We ran HSE06 on cadmium tetrabromoaluminate [C2/m] and found that its calculated direct gap Eg^dir is 4.35 eV and its calculated band gap with SOC is 4.31 eV.
We ran r2SCAN on Sn2Mg3Ca [C2/m] and found that its 5s-projected electron count per Sn site in the occupied bands is 1.7, its normalized first moment of the occupied Sn 5s projected density of states about EF is -7.40 eV, its 5p-projected electron count per Sn site in the occupied bands is 4.3 and its normalized first moment of the occupied Sn 5p projected density of states about EF is -2.11 eV.
When Al4Mo2Gd [I4/mmm] is calculated with r2SCAN, the fractional change in magnetic moment per fractional change in volume is 0.26 and the bulk modulus −V(∂P/∂V) is 138 GPa.
When Tl4OF2 [I-42m] is calculated with r2SCAN+rVV10 shifted to the HSE06 gap, the calculated optical absorption onset relative to Eg is 0.57 eV, the direct absorption onset at α = 10 μm⁻¹ is 2.39 eV, the α at 589 nm (direct transitions only) is 0.00 per μm and the ideal PCE at 0.5 μm absorber thickness (direct transitions only) is 13.4 %.
We ran r2SCAN on ScSmGe [I4/mmm] and found that its average QTAIM atomic volume of Sm is 22.4 Å3, its average QTAIM atomic volume of Sc is 15.2 Å3 and its average QTAIM atomic volume of Ge is 34.1 Å3.
When Ga5Yb [I4/mmm] is calculated with r2SCAN, the interband imaginary permittivity ε″ at 0.5 eV is 52, the interband imaginary permittivity ε″ at 0.75 eV is 49, the interband imaginary permittivity ε″ at 1 eV is 33, the interband imaginary permittivity ε″ at 1.25 eV is 36, the interband imaginary permittivity ε″ at 1.5 eV is 37 and the interband imaginary permittivity ε″ at 2 eV is 27.
We ran r2SCAN+U on ZnAlMoO4 [Cmcm] and found that its mean net atomic charge of Zn from Bader analysis is 1.30 e, its mean net atomic charge of Al from Bader analysis is 2.55 e, its mean net atomic charge of Mo from Bader analysis is 1.99 e and its mean net atomic charge of O from Bader analysis is -1.46 e.
We ran r2SCAN on pyrochlore Rh2Y2O7 and found that its enthalpy of formation is -2.32 eV per atom.
We ran r2SCAN on BiDy3Li4S8 [R-3m] and found that its E(VB) − E(VB−1) is 0.67 eV.
We ran HSE06 on AlRuIrO6 [P-31c] and found that its calculated direct gap Eg^dir is 0.65 eV.
When TiFeNi6 [P4/mmm] is calculated with r2SCAN, the electric field gradient (EFG) Vzz at titanium nuclei is -1.11 ×10²¹ V/m², the EFG asymmetry parameter η at the Ti site is 0.00, the Ti NQCC (absolute value) is 6.61 MHz, the Ti NQR frequency ν_NQR (highest line) is 1.42 MHz, the electric field gradient (EFG) Vzz at iron nuclei is 0.95 ×10²¹ V/m² and the EFG asymmetry parameter η at the Fe site is 0.00.
We ran r2SCAN on Al2Pd2ZrMg [P-3m1] and found that its mean net atomic charge of Mg from Bader analysis is 1.59 e, its mean net atomic charge of Zr from Bader analysis is 1.45 e, its mean net atomic charge of Pd from Bader analysis is -2.59 e and its mean net atomic charge of Al from Bader analysis is 1.07 e.
When Pd3CrTe8 [C2/m] is calculated with r2SCAN+rVV10, the 5p-projected electron count per Te site in the occupied bands is 4.2 and the normalized first moment of the occupied Te 5p projected density of states about EF is -3.22 eV.
When EuCuC2O6 [C2/c] is calculated with r2SCAN, the shortest C–O bond length is 1.27 Å, the shortest Cu–O bond length is 1.88 Å and the shortest Eu–O bond length is 2.50 Å.
When BiPd6Sr2 [C2/m] is calculated with r2SCAN, the average volume per atom is 20.8 A^3/atom.
When Co2TeSeBr2 [Pmm2] is calculated with r2SCAN+rVV10, the 4p-projected electron count per Se site in the occupied bands is 4.4, the normalized first moment of the occupied Se 4p projected density of states about EF is -3.65 eV, the 4p-projected electron count per Br site in the occupied bands is 5.4 and the normalized first moment of the occupied Br 4p projected density of states about EF is -3.18 eV.
When PaFrBr6 [R-3m] is calculated with r2SCAN+rVV10, the convex hull distance ΔE_hull is 0.0 meV atom⁻¹, the ρ_calc is 4.72 g/cc and the E_form (SOC) is -1.732 eV per atom.
We ran r2SCAN+U on PuSrLiBr6 [P-31c] and found that its 6d-projected electron count per Pu site in the occupied bands is 1.8, its 5f-projected electron count per Pu site in the occupied bands is 5.2, its normalized first moment of the occupied Pu 5f projected density of states about the VBM is -0.56 eV, its 4p-projected electron count per Br site in the occupied bands is 5.5 and its normalized first moment of the occupied Br 4p projected density of states about the VBM is -1.99 eV.
We ran GW (G0W0@r2SCAN) on double perovskite strontium yttrium tantalate and found that its calculated direct gap Eg^dir is 6.18 eV, its Z(VBM) is 0.77, its Z factor at the conduction band edge is 0.82, its calculated band gap with SOC is 6.10 eV and its calculated lowest direct bandgap including spin-orbit interaction is 6.13 eV. In the lab, it shows an optical gap of 4.7 eV (at room temperature, from the onset of optical absorption) and a band gap of 4.7 eV (powder, diffuse reflectance).
When La2ScVS6 [P21/c] is calculated with r2SCAN, the net spin moment is 0.20 μB/atom.
We ran r2SCAN+rVV10 on Hf2RbBr9 [P2/c] and found that its 4p-projected electron count per Rb site in the occupied bands is 6.0, its normalized first moment of the occupied Rb 4p projected density of states about the VBM is -9.44 eV, its 5d-projected electron count per Hf site in the occupied bands is 2.5, its 4p-projected electron count per Br site in the occupied bands is 5.3 and its normalized first moment of the occupied Br 4p projected density of states about the VBM is -1.53 eV.
We ran r2SCAN on SrCa2TeO6 [P21/c] and found that its single-crystal elastic constant C44 is 55.1 GPa, its single-crystal elastic constant C55 is 63.3 GPa, its single-crystal elastic constant C66 is 58.0 GPa, its single-crystal elastic constant C15 is -4.9 GPa, its single-crystal elastic constant C25 is -11.8 GPa and its single-crystal elastic constant C35 is 19.1 GPa.
When AgBiO5As [C2/c] is calculated with r2SCAN, the interband imaginary permittivity ε″ at 0.5 eV is 1.8, the interband imaginary permittivity ε″ at 0.75 eV is 4.9, the interband imaginary permittivity ε″ at 1 eV is 5.0, the interband imaginary permittivity ε″ at 1.25 eV is 3.2, the interband imaginary permittivity ε″ at 1.5 eV is 2.4 and the interband imaginary permittivity ε″ at 2 eV is 1.1.
We ran r2SCAN on CuIr2Ba [R3m] and found that its Cu NQCC (absolute value) is 29.2 MHz and its Cu NQR frequency ν_NQR (highest line) is 14.6 MHz.